WZ InP, +1.5% shear, axes [11$\bar{2}$0] and [0001] by r2SCAN+D3(BJ) => theoretical smallest direct gap 1.163 eV [expt.: InP (P63mc): band gap = 1.42 eV (nanostructure, 300 K, photoluminescence)]